Computed values

Calculations on Sc<sub>2</sub>(TeO<sub>3</sub>)<sub>3</sub> (P2<sub>1</sub>/c) with r2SCAN yield a volume of 15.2 Å³ per atom. When it is measured, the volume is 14.97 Å³/atom (298 K, diffraction).